Simulation summary

formula & symmetry & theory & remark & formation energy [eV/atom] & measured \\
\hline
hexagonal Al3RuSc2 & No. 194 & PBEsol & - & -0.6 & - \\
orthorhombic Cr2CaB6 & No. 71 & LDA & doubtful: it includes the strain energy of another functional's geometry & -0.5 & - \\
tetragonal Ru3Nb2Ti & No. 123 & PET-MAD-S 1.6 (machine-learned potential) & - & -0.5 & - \\
Cs3AgO & P63/mmc & HSE06 & - & -0.6 & - \\
monoclinic SnRh2YMgSi & No. 12 & PET-OMat-S (machine-learned potential) & - & -0.8 & - \\
cubic Lu4C3 & No. 220 & LDA & doubtful: it includes the strain energy of another functional's geometry & -0.4 & - \\
tetragonal TaSiTe & No. 129 & MS-PBEl & doubtful: it includes the strain energy of another functional's geometry & -0.3 & - \\
orthorhombic Al3NiY & No. 62 & PBEsol & - & -0.6 & formation enthalpy = -299 kJ/mol (high-temperature direct synthesis calorimetry) \\